First-principles data

[MACE-MPA-0 (machine-learned potential)] ε-FeSi-type NiSi, -3% biaxial strain in the (001) plane, other dimensions held (remark: without LO-TO splitting): maximum zone-center phonon frequency (no LO-TO splitting) = 428 cm-1; vs measured: NiSi (Pnma): highest zone-centre phonon 398 cm⁻¹ (film, Raman scattering at room temperature)
[r2SCAN+rVV10] Li2Ga2S3Se [C2] (remark: doubtful: it includes the strain energy of another functional's geometry): heat of formation = -1.2 eV/atom
[r²SCAN] LaCoAs [I41md], on the lattice of LaRhAs: N(E) within ~0.2 eV of EF = 0.125 states/eV per atom, spin polarization near the Fermi level = 9.88 %, maximum atom-resolved spin moment = 1.544 Bohr magnetons
[mBEEF] W4Nb3 [I4/mmm]: calculated Eg = 0.0 eV
[SCAN] BaSr2Mg [Fm-3m]: heat of formation = 0.0 eV/atom
[HSE] SnSi5C6 [P31m]: calculated Eg = 3.3 eV
[HSE] ScCu2GaO4 [P-3m1], at 12 GPa: calculated direct gap Eg,dir = 3.777 eV
[PET-MAD-S 1.6 (machine-learned potential)] Ga5P3As2 [R3m]: heat of formation = -0.5 eV/atom
[MACE-MPA-0 (machine-learned potential)] MgCdZnO3 [P3m1], +0.75% uniaxial strain along [1-100]: mean atomic volume = 14 Å^3/atom
[rVV10] In2Ga2STe3 [P3m1], +3% biaxial strain in the (0001) plane: mean atomic volume = 33 Å^3/atom
[SevenNet-0 (machine-learned potential)] Li3SbS3Te [R3m]: Voigt–Reuss–Hill shear modulus = 4.18 GPa, polycrystalline Young's modulus (Hill) = 10.94 GPa, c11 = 14.90 GPa, c12 = 5.81 GPa, c13 = 7.66 GPa, c33 = 13.90 GPa
[HSE] RbCdAsBr3Cl3 [P1] (remark: doubtful): harmonic average of the effective mass of holes over crystal directions = 5.177 m_e
[HSE] NaTl2TaO4 [Cm]: lowest ω_opt(Γ) (< 0 if imaginary) = 36.61 cm-1
[r²SCAN] RbLaSe2 [P-3m1]: heat of formation = -2.1 eV/atom
[PBEsol+U] Mn2YBiO6 [R3]: net spin moment = 0.8 μB per atom
[Stillinger-Weber (force field)] HgZn2S3 [P63mc]: incompressibility = 86 GPa
[GGA-PBEsol] HfInS2 [R-3m]: incompressibility = 42 GPa
[HSE] MgLi2SnTe4 [I-4], at 2 GPa (remark: without LO-TO splitting): maximum zone-center phonon frequency (no LO-TO splitting) = 362 cm-1
[HSE] Ca2AgAl7 [P4mm]: mean atomic volume = 21 Å^3/atom
[r2SCAN+rVV10] Al3In2NAs4 [Imm2]: mean atomic volume = 22 Å^3/atom
[GGA-PBEsol] SnFe3Ge2 [P6/mmm], -1.5% uniaxial strain along [11-20], other dimensions held: calculated Eg = 0.0 eV
[r²SCAN] ordered Hf0.8Zr0.2 [I4/m]: N(E) within ~0.2 eV of EF = 1.332 states/eV per atom, direction-averaged Drude plasma frequency = 4.845 eV, intraband plasma energy for polarisation parallel to the basal plane = 5.020 eV, Drude ħω_p (c-axis component) = 4.474 eV, ρ0λ averaged over transport directions = 8.952 10⁻¹⁶ Ω m², resistivity–mean free path product in the basal plane = 8.548 10⁻¹⁶ Ω m²
[BEEF-vdW] Cs4BeAs2 [R-3m], on the lattice of Cs4BeP2: calculated Eg = 0.9 eV
[r²SCAN] FePtPdNi5 [P4/mmm]: N(E) within ~0.2 eV of EF = 0.857 states/eV per atom, spin polarization near the Fermi level = -61.40 %, maximum atom-resolved spin moment = 3.190 Bohr magnetons